First-principles data

## Hf-Co-Ni-Ga compound HfCoNiGa (F-43m, #216), germanium substitutional on gallium, 1/8 substitution
PBEsol+DMFT results
largest local d moment surviving at long times in the paramagnet: 0.496 Bohr magnetons
max. d-shell μ_inst: 1.464 Bohr magnetons

## scheelite lutetium orthovanadate, gadolinium substitutional on lutetium, 1/4 substitution
PBEsol+SOC results
M_tot per cell: 6.954 Bohr magnetons
largest atomic spin magnetic moment: 6.740 Bohr magnetons
maximum absolute site-resolved orbital moment m_orb: 0.014 Bohr magnetons

## HfIr₃B₄ (hafnium iridium boride) (P6₃/m, #176)
DFT (LDA) results
electronic density of states near the Fermi level (within about 0.4 eV): 0.259 states/eV per atom

## NaRhF6 (Fm-3m)
DFT (PBEsol) results
remark: doubtful: the average over energy may be far from the value at the Fermi level itself, and can even change the other way
electronic density of states near the Fermi level (within about 0.4 eV): 0.532 states/eV per atom

## Hf₂AlB₆ (hafnium aluminum boride) (P6/mmm, #191), (10-10) surface plane, film 13.9 angstroms in thickness
DFT (r2SCAN) results
electronic density of states near the Fermi level (within about 0.2 eV): 0.272 states/eV per atom

## alpha-vanadium pentoxide (Pmmn, #59), arsenic substitutional on oxygen (2-fold site), 1/20 substitution
hybrid DFT (HSE06) results
remark: doubtful
calculated largest energy gap near the Fermi level: 0.964 eV
lab value: undoped V2O5 (orthorhombic layered (Pmmn)): optical gap = 2.38 eV (optical reflectance)

## Na₂YInI₆ (sodium yttrium indium iodide) (R3, #146), neutral sodium-site vacancy (site 2 of 2), cell size N_atoms = 30
MS2 results
M_tot per cell: 1 Bohr magnetons
largest atomic spin magnetic moment: 0.331 Bohr magnetons

## Sc-Mn-Cu compound Sc₅MnCu₄ (P4/mmm, #123), (110) surface plane, film 9.0 angstroms in thickness
HISS results
remark: doubtful: it includes the strain energy of another functional's geometry
specific surface energy: 1.26 J m-2

## ScIr₃B₂ (scandium iridium boride) (P6/mmm, #191), magnesium substitutional on scandium, 11.1% Mg substitution
HSE03 results
remark: doubtful: the cells may differ in a second way, such as a distortion that only some of them made, so their differences needn't come from the stated change
electronic density of states near the Fermi level (within about 0.4 eV): 0.181 states/eV per atom

## tantalum dioxide (P2₁/c, #14), (010) surface plane, film 4.8 angstroms in thickness
MACE-MPA-0 (machine-learned potential) results
specific surface energy: 1.18 J m-2

## Mg-Fe compound MgFe₂ (P6₃/mmc, #194)
EAM (force field) results
elastic modulus C44: 54.45 GPa
VRH Poisson's ratio: 0.305
polycrystalline longitudinal sound velocity: 6.374 km s⁻¹
polycrystalline transverse sound velocity: 3.375 km s⁻¹
Debye temperature from elastic constants: 453.0 K

## Mo-Mn-Ga compound MoMn₂Ga (Fm-3m, #225)
DFT (PBEsol) results
bulk modulus B_0: 250 GPa

## Al₂PAs (Pmn2₁, #31), (100) surface plane, film 3.9 angstroms in thickness
MS1 results
remark: doubtful: it includes the strain energy of another functional's geometry
specific surface energy: 0.72 J m-2

## K₂NaIrH₆ (potassium sodium iridium hydride) (Fm-3m, #225), titanium substitutional on iridium, 1/4 substitution
PET-OMat-S+D3(BJ) (machine-learned potential) results
energy of substitution: 1.95 eV

## Cs₃SbTe₃ (R3m, #160)
DFT (r2SCAN) results
volume per atom: 48.6 Å^3/atom

## Mg₂RuH₄ (magnesium ruthenium hydride) (Cmcm, #63), iron substitutional on ruthenium, 1/8 substitution
DFT (r2SCAN) results
a: 6.934 Å
b lattice parameter: 8.338 Å
c-axis lattice parameter: 4.772 Å
average bond length at the dopant site (4 nearest neighbors): 1.568 Å
change in average atomic volume: -1.190 %

## La-Pd-Ga-Al compound LaPdGa₂Al₄ (P4/mmm, #123)
hybrid DFT (HSE06) results
volume per atom: 18.9 Å^3/atom

## Ca₃BPO₃ (P6₃/mmc, #194), nickel substitutional on boron, 1/6 substitution
DFT (PBEsol) results
remark: doubtful: the cells may be in different spin or electronic states, so their differences needn't come from the stated change
calculated largest energy gap near the Fermi level: 1.190 eV

## Zn7Al (C2/m), neutral Al vacancy, 32-atom cell, Al-rich
OFR2 results
remark: doubtful: it includes the strain energy of another functional's geometry
defect formation energy: 0.24 eV

## W-Ni-Ir-Co compound WNiIrCo (Ama2, #40)
AM05 results
electronic density of states near the Fermi level (within about 0.4 eV): 0.891 states/eV per atom
spin polarization P close to the Fermi level: -6.38 %
largest atomic spin magnetic moment: 0.233 Bohr magnetons

## TiIrCoSi (titanium iridium cobalt silicide) (F-43m, #216)
r²SCAN-L results
remark: not the ground state
largest atomic spin magnetic moment: 1.526 Bohr magnetons

## Ti-Nb-In compound Ti₂NbIn (Cmcm, #63), (001) surface plane, film 9.4 angstroms in thickness
r²SCAN+SOC results
remark: doubtful: it includes the strain energy of another functional's geometry
specific surface energy: 1.92 J m-2

## ZrRuAl (Cmcm), neutral Ru-on-Al antisite, 36-atom cell
DFT (PBEsol) results
electronic density of states near the Fermi level (within about 0.4 eV): 0.646 states/eV per atom

## SnSeTe (C2/m, #12), (110) surface plane, film 11.4 angstroms in thickness
DFT (PBEsol) results
electron work function: 4.72 eV